Q: What does DFT (PBEsol) give for YSc2N3 [I4/mmm]?
A: The bulk modulus is 191 GPa.

Q: What does PBE+D3(BJ) give for BaLiP [P-62m] (+2.4% biaxial strain in the (0001) plane)?
A: The average volume per atom is 26 Å3/atom.

Task: estimate the DFT-LDA result for MgHfAgTl [F-43m].
Answer: calculated band gap E_g 0.0 eV

Q: What does DFT (PBE) give for Si2CGe [R3m] (+4.5% biaxial strain in the (0001) plane, other dimensions held)?
A: The density of electronic states g(E) within roughly 0.2 eV on either side of the Fermi level is 0.069 states/eV per atom, the E(ε) − E(0) is 42.48 meV atom⁻¹ and the average of the two in-plane principal stresses (tension taken as positive) is 8.825 GPa.

Task: estimate the MACE-MPA-0 (machine-learned potential) result for AlLa5O9 [R3].
Answer: Voigt–Reuss–Hill shear modulus 17.72 GPa, VRH Young's modulus 50.27 GPa, elastic constant C11 153.6 GPa, elastic constant C12 93.38 GPa, elastic constant C13 77.66 GPa and elastic constant C33 131.0 GPa

Task: estimate the PET-OMAD-S (machine-learned potential) result for ordered Ta0.5Nb0.5 [Cmmm] (on the lattice of TaW).
Answer: wavenumber of the lowest-lying optical phonon at the Brillouin zone centre (negative if imaginary) 108.8 cm-1

Task: estimate the DFT (PBEsol) result for AgNi [R-3m] (remark: doubtful).
Answer: spin polarisation near the Fermi level -48.45 %

Q: What does DFT (PBE) give for eta-Sn4Au [Ccce] (-1.2% biaxial strain in the (100) plane)?
A: The maximum first-shell bond length around tin is 3.083 Å and the strain perpendicular to the (100) plane is 1.312 %.

Task: estimate the DFT (PBEsol) result for marcasite-type CoSb2 (-1% uniaxial strain along [010]).
Answer: density of electronic states g(E) within roughly 0.2 eV on either side of the Fermi level 0.318 states/eV per atom, E(ε) − E(0) 1.553 meV atom⁻¹ and stress along the uniaxial loading direction (positive for tension) -2.472 GPa

Task: estimate the rev-vdW-DF2 result for NiSnI6 [R3].
Answer: electron effective mass 0.94 m₀

Q: What does DFT (PBEsol) give for ZrTaAlC [P3m1] (remark: doubtful: it includes the strain energy of another functional's geometry)?
A: The configurational energy (P-3m1 ordering taken as zero) is -15.54 meV atom⁻¹.

Q: What does DFT (PBEsol) give for B2NP [P3m1] (+0.5% uniaxial strain along [1-100]) (remark: without LO-TO splitting)?
A: The ω_max(Γ) is 975 cm-1.

Q: What does r2SCAN meta-GGA give for magnetite (Fe3O4) (+1.6% biaxial strain in the (001) plane)?
A: The density of electronic states g(E) within roughly 0.4 eV on either side of the Fermi level is 0.442 states/eV per atom and the largest local magnetic moment (spin contribution) is 3.803 μB.
Experiment gives unstrained Fe3O4 (Fd-3m) an ordered moment of 3.6 μB (single crystal, for Fe, 298 K, B (octahedral) site, possibly 1.2% Ti, room temperature uncertain).

Task: estimate the DFT (PBE) result for Al4Ga2AsPSb4 [P3m1].
Answer: average volume per atom 27 Å3/atom

Task: estimate the GW (G0W0 from PBEsol) result for wurtzite GaP [P63mc] (+1.8% shear strain between [0001] and [11-20]).
Answer: calculated direct band gap 2.109 eV
When GaP (P63mc) is measured, the band gap is 2.19 eV (nanostructure, film, 10 K, photoluminescence excitation).

Task: estimate the SCAN result for a 2D sheet of W3Se4.
Answer: electron work function 4.6 eV

Task: estimate the CHGNet 0.3.0+D3(BJ) (machine-learned potential) result for ordered BaZr0.5Ti0.5O3 [P4/mmm] (at 16 GPa).
Answer: average volume per atom 13 Å3/atom

Q: What does DFT (PBEsol) give for Zn2SSe [R3m]?
A: The relative total energy (P3m1 phase taken as zero) is -3.31 meV atom⁻¹.

Task: estimate the DFT (PBE) result for NbTa2RuO8 [Cmmm] (on the lattice of RuIr2NbO8).
Answer: density of electronic states g(E) within roughly 0.4 eV on either side of the Fermi level 0.356 states/eV per atom

Task: estimate the DFT (PBE) result for orthorhombic PbBaO3 (+2.4% biaxial strain in the (001) plane).
Answer: average volume per atom 17 Å3/atom
When unstrained PbBaO3 (Imma) is measured, the volume is 15.44 Å³/atom (diffraction).

Task: estimate the DFT (PBEsol) result for PbSiGe2 [Pmm2].
Answer: wavenumber of the lowest-lying optical phonon at the Brillouin zone centre (negative if imaginary) 51.16 cm-1

Task: estimate the r2SCAN meta-GGA result for Au.
Answer: average volume per atom 18 Å3/atom
In experiments on it, the volume is 16.96 Å³/atom (diffraction).

Q: What does rev-vdW-DF2 give for B2NSb [P-6m2]?
A: The average volume per atom is 16 Å3/atom.

Q: What does MACE-MPA-0 (machine-learned potential) give for Pt?
A: The average volume per atom is 16 Å3/atom.
Experimentally, Pt (Fm-3m) has a volume of 15.09 Å³/atom (diffraction).